DFT results

## L21-Ni2TiAl
PBE results
modulus of elasticity in shear: 63 GPa
tensile modulus: 168 GPa
experiment: Ni2TiAl (phase not stated): Young's modulus 262.3 GPa (reaction phase in brazed joint, nanoindentation)

## Na3Be3SiAs2 (P-6m2)
r²SCAN results
modulus of elasticity in shear: 29 GPa
tensile modulus: 72 GPa

## V4GeSiC2 (P-6m2, no. 187)
r²SCAN results
modulus of elasticity in shear: 119 GPa
tensile modulus: 300 GPa

## RbCa2Ta3O10 (P4/mmm, no. 123)
r2SCAN+rVV10 results
modulus of elasticity in shear: 40 GPa
tensile modulus: 106 GPa

## NiPdF6 (R-3, no. 148)
r²SCAN results
modulus of elasticity in shear: 37 GPa
tensile modulus: 90 GPa

## LaAu2InSi (I4mm, no. 107)
r²SCAN results
modulus of elasticity in shear: 32.9 GPa

## Ho2Au5 (C2/m, no. 12)
PBE results
modulus of elasticity in shear: 27.8 GPa
tensile modulus: 76 GPa

## FeCo2Zn (Fm-3m, no. 225)
r²SCAN results
modulus of elasticity in shear: 70 GPa
tensile modulus: 185 GPa

## LiAlSe2 (Pna21, no. 33)
PBE results
modulus of elasticity in shear: 18 GPa
tensile modulus: 46 GPa

## K2SrCdSb2 (Pmc21, no. 26)
r2SCAN+rVV10 results
modulus of elasticity in shear: 16.2 GPa
tensile modulus: 40.7 GPa

## GdPd2Si2 (I4/mmm, no. 139)
r²SCAN results
modulus of elasticity in shear: 59.9 GPa
tensile modulus: 157 GPa

## TlC4O2F2 (P-1, no. 2)
r2SCAN+rVV10 results
modulus of elasticity in shear: 11 GPa
tensile modulus: 29 GPa

## RbLuO2 (R-3m)
PBE results
modulus of elasticity in shear: 51 GPa
tensile modulus: 128 GPa

## CsBaBi (F-43m, no. 216)
r2SCAN+rVV10 results
modulus of elasticity in shear: 5 GPa
tensile modulus: 14 GPa

## NdB4 (P4/mbm, no. 127)
PBE results
modulus of elasticity in shear: 153 GPa
tensile modulus: 355 GPa

## spinel CoCr2O4 (Fd-3m)
r2SCAN+U results
modulus of elasticity in shear: 82 GPa
tensile modulus: 217 GPa

## MgPtGe (F-43m, no. 216)
r²SCAN results
modulus of elasticity in shear: 30 GPa
tensile modulus: 82 GPa

## Ru2ReGa (Fm-3m, no. 225)
r²SCAN results
modulus of elasticity in shear: 111 GPa
tensile modulus: 292 GPa

## Ti2TaGeB4 (P3m1, no. 156)
r²SCAN results
modulus of elasticity in shear: 165 GPa
tensile modulus: 398 GPa

## CsV2O5 (P21/m)
r²SCAN results
modulus of elasticity in shear: 19 GPa
tensile modulus: 49 GPa

## NiPt2Zn (P4/mmm)
r²SCAN results
modulus of elasticity in shear: 77.7 GPa
tensile modulus: 208 GPa

## KGdSe2 (R-3m, no. 166)
r²SCAN results
modulus of elasticity in shear: 25.1 GPa
tensile modulus: 62 GPa

## Be2(BO3)F (R32)
r²SCAN results
modulus of elasticity in shear: 56 GPa
tensile modulus: 147 GPa

## Ir2SbAsTe2 (Pc, no. 7)
r²SCAN results
modulus of elasticity in shear: 92.4 GPa

## TiCuB (Pnma, no. 62)
r²SCAN results
modulus of elasticity in shear: 144 GPa
tensile modulus: 350 GPa

## delafossite YCuO2 (R-3m)
r²SCAN results
modulus of elasticity in shear: 36 GPa
tensile modulus: 100 GPa

## Ru2P (Fm-3m, no. 225)
r²SCAN results
modulus of elasticity in shear: 51 GPa
tensile modulus: 143 GPa

## KNb2CTe2 (P-3m1)
r²SCAN results
modulus of elasticity in shear: 39 GPa
tensile modulus: 101 GPa

## LaThS2 (R-3m, no. 166)
r²SCAN results
modulus of elasticity in shear: 41 GPa
tensile modulus: 108 GPa

## cubic NiO
r2SCAN+rVV10 results
modulus of elasticity in shear: 103 GPa
tensile modulus: 267 GPa
experiment: shear modulus 90.77 GPa (single crystal, 298 K), Young's modulus 231.9 GPa (single crystal, 298 K)

## YRu2 (P63/mmc, no. 194), spin polarization neglected
r²SCAN results
modulus of elasticity in shear: 40 GPa
tensile modulus: 113 GPa

## CrCuAlSi (P4/nmm, no. 129)
r²SCAN results
modulus of elasticity in shear: 104 GPa
tensile modulus: 257 GPa